Computed values

wurtzite InN [P63mc] by PBE0 -> theoretical widest gap near the Fermi level 1.465 eV, theoretical gap between filled and empty levels 1.465 eV; vs measured: band gap = 0.68 eV (300 K, direct)
ordered W0.5Mo0.5SSe [P-3m1] by r²SCAN+rVV10 -> theoretical widest gap near the Fermi level 0.557 eV, theoretical gap between filled and empty levels 0.557 eV; vs measured: W0.5Mo0.5SSe (alloy, P63/mmc): optical gap = 1.74 eV (nanostructure, UV-Vis absorbance)
ferrite (iron), (0 0 1) facet, 11.3 Å thick layer by GGA-PBE -> mean distance to the nearest neighbour 2.447 Å, distance between the film's outermost nuclei 9.996 Å, shortest distance between two atoms 2.439 Å
beryllium bismuth iodide (Be2BiI) [P3m1], (11-20) facet, 4.1 Å thick layer by HSE06+D3(BJ) (remark: doubtful: the cells may differ in a second way, such as a distortion that only some of them made, so their differences needn't come from the stated change) -> ionization energy 5.62 eV
Hf4PdCd intermetallic [C2/m], (1 0 0) facet, 17.8 Å thick layer by GGA-PBEsol -> density of states within about 0.2 eV of the Fermi level 1.063 states/eV per atom
indium gallium arsenide (In2GaAs3) [Imm2], (1 0 0) facet, 8.4 Å thick layer by GGA-PBEsol -> mean distance to the nearest neighbour 2.507 Å, distance between the film's outermost nuclei 6.892 Å, shortest distance between two atoms 2.430 Å
Ti5Pd3Si8 [Pm], Au substituting for Pd (site 1 of 3), 1 in 6 by PET-OMat-S+D3(BJ) (machine-learned potential) -> substitution energy 1.48 eV
Pd [Fm-3m], (001) surface, 9.7 Å film by GGA-PBEsol -> work function 5.22 eV; vs measured: Pd (Fm-3m): work function = 4.97 eV (after 1000 h outgassing at 900 K, photoelectric)